Calculated properties

monoclinic gallium(III) oxide(100), t_film = 6.0 Å by PBE -> ionization potential 7.15 eV
ordered In₀.₅Al₀.₅P₀.₅As₀.₅(11-20) in R3m, t_film = 4.1 Å by HSE06@PBE -> ionization potential 5.99 eV
WSeTe, Bi dopant on a W site (Bi_W) in a sheet, 1/12 substitution by HSE06 (remark: doubtful) -> ionization potential 5.07 eV
ordered InTe₀.₅Se₀.₅ in P6₃mc, two-dimensional structure, 2 layers thick by r2SCAN+D3(BJ) (remark: doubtful) -> ionization potential 5.34 eV
ordered Cd₀.₅Zn₀.₅Se(11-20) in P3m1, t_film = 6.2 Å by HSE06@PBE -> ionization potential 6.46 eV
AlNbN2Br2 in Pm, sheet, 1 layer by WC -> ionization potential 5.56 eV
α-quartz GeO2 in P3221, (0001) surface, 11.4 Å film by RPBE -> ionization potential 8.11 eV
ordered Ga₀.₅In₀.₅As₀.₅Sb₀.₅(11-20) in P3m1, t_film = 8.6 Å by r2SCAN -> ionization potential 5.11 eV
clinopyroxene magnesium metagermanate(001) in C2/c, t_film = 5.1 Å by PBE (remark: doubtful: the cells may differ in a second way, such as a distortion that only some of them made, so their differences needn't come from the stated change) -> ionization potential 6.32 eV
cesium lead bromide(100) in I4/mcm, t_film = 8.3 Å by HSE06@PBE -> ionization potential 6.64 eV [experimental value: CsPbBr3 (orthorhombic perovskite, Pnma): ionisation energy 6.53 eV (film, UPS with fitted band onset)]
ordered Sn₀.₅Ge₀.₅S₀.₅Se₁.₅ in Cm, two-dimensional structure, 1 layer thick by revPBE+D3(BJ) (remark: doubtful) -> ionization potential 5.85 eV
InGaN2 in P3m1, (11-20) surface, 8.4 Å film by HSE06@PBE -> ionization potential 6.14 eV
AgPS₃(110) in C2/m, t_film = 22.6 Å by PBE -> ionization potential 5.68 eV
cubic potassium antimonide(110), t_film = 17.4 Å by LDA -> ionization potential 2.91 eV [experimental value: K3Sb (phase not stated): ionisation energy 2.6 eV (film, effective photoemission threshold of photocathode)]
zinc tin nitride(11-20) in R3m, t_film = 6.8 Å by HSE06 -> ionization potential 5.88 eV
aluminium oxychloride in Pmmn, two-dimensional structure, 2 layers thick by HSE06@PBE -> ionization potential 8.89 eV
Na3Bi in Fm-3m, (110) surface, 10.7 Å film by r2SCAN -> ionization potential 3.23 eV
ordered Si₀.₅Ge₀.₅(10-10) in R-3m, film thickness: 3.4 Å, termination: H by PBEsol -> ionization potential 5.18 eV
beta-indium monoselenide, two-dimensional structure, 2 layers thick by PBE+D3(BJ) -> ionization potential 5.66 eV
Sn₃SSe₅ in R3, two-dimensional structure, 1 layer thick by RPBE+D3 (remark: doubtful) -> ionization potential 6.21 eV
AlBN₂(11-20) in R3m, t_film = 4.3 Å by PW91 -> ionization potential 4.79 eV
sinoite (disilicon dinitride oxide), (110) surface plane, t_film = 4.7 Å by HSE06@PBE -> ionization potential 7.73 eV
KNO3 phase IV in Pnma, (010) surface, 10.6 Å film by r2SCAN+rVV10 -> ionization potential 6.47 eV
HfSnO4 in P21/m, (010) surface, 5.2 Å film by PBEsol -> ionization potential 6.02 eV